Computed values

Task: estimate the rSCAN result for CoAl3 (space group P4/mmm).
Answer: density of states within about 0.2 eV of the Fermi energy 0.345 states/eV per atom and Fermi velocity averaged over the Fermi surface 5.193 10⁵ m/s

Task: estimate the rev-vdW-DF2 result for InB7N8 (space group Cmm2).
Answer: average electron effective mass 0.75 mₑ

Task: estimate the DFT (LDA) result for rock-salt AgBr.
Answer: V/N 21.7 Å³ per atom
In the lab, AgBr (Fm-3m) shows a volume of 24.04 Å³/atom (diffraction).

Q: What does SevenNet-0 (machine-learned potential) give for TaWMo2N2 (space group P21/m) (+1.5% uniaxial strain along [100])?
A: The elastic strain energy is 1.312 meV per atom and the stress along the uniaxial loading direction (positive for tension) is 2.255 GPa.

Q: What does DFT-PBEsol give for a nanosheet of ordered PbS0.5Se0.5 (under an in-plane biaxial strain of -0.75%)?
A: The theoretical direct band gap is 1.217 eV.

Task: estimate the DFT-PBEsol result for CuAu-ordered In0.5Ga0.5P (space group P-4m2).
Answer: theoretical band gap Eg 0.84 eV
When In0.5Ga0.5P (phase not stated) is measured, the band gap is 1.83 eV (p-type).

Q: What does DFT-PBEsol give for In3GaAs4 (space group Pmm2) (-1% biaxial strain in the (001) plane)?
A: The V/N is 26.5 Å³ per atom.

Task: estimate the DFT (LDA) result for RbTl2Bi (space group Fm-3m) (+1.6% isotropic strain within the (001) plane).
Answer: V/N 32.1 Å³ per atom